Simulation summary

compound	symmetry	case	theory	remark	result	lab value
MgMnSe₂O₈	#119	-	r2SCAN meta-GGA	-	unit-cell edge length a 6.801 Å; lattice constant c 6.096 Å	-
BeZn₃S₂Se₂	#160	(11-20)-oriented surface, d_slab = 7.6 Å	DFT (PBEsol)	-	specific surface energy 0.5 J/m^2	-
Ba2MgAl2As4	C2/m	neutral O interstitial, 36-atom cell, from the pure elements	DFT-LDA	doubtful: it includes the strain energy of another functional's geometry	defect formation energy -3.2 eV	-
Mg₂ZrPt₃	#123	-	rVV10	-	DOS near E_F (about ±0.4 eV) 0.534 states/eV per atom	-
AlSe	#8	-	r2SCAN+D3(BJ)	-	unit-cell edge length a 6.477 Å; cell parameter along the b axis 3.740 Å; lattice constant c 8.488 Å; crystal density 3.539 g/cm³; nearest-neighbor distance averaged over all atoms 2.442 Å; average nearest-neighbor distance around Al (CN = 4) 2.474 Å	-
CaGeO₃	#148	-	r2SCAN meta-GGA	-	V/N 12 A^3/atom	CaGeO3 (Pnma): volume = 10.32 Å³/atom (diffraction)
MnFe₂Ga	#225	(110)-oriented surface, d_slab = 6.0 Å	r2SCAN meta-GGA	not the ground state	net spin moment 2.0 μB/atom	-
Bi₂S₃	#167	-	DFT-LDA	-	computed smallest direct gap 1.212 eV	Bi2S3 (Pnma): smallest direct gap = 1.7 eV (electrodeposited film)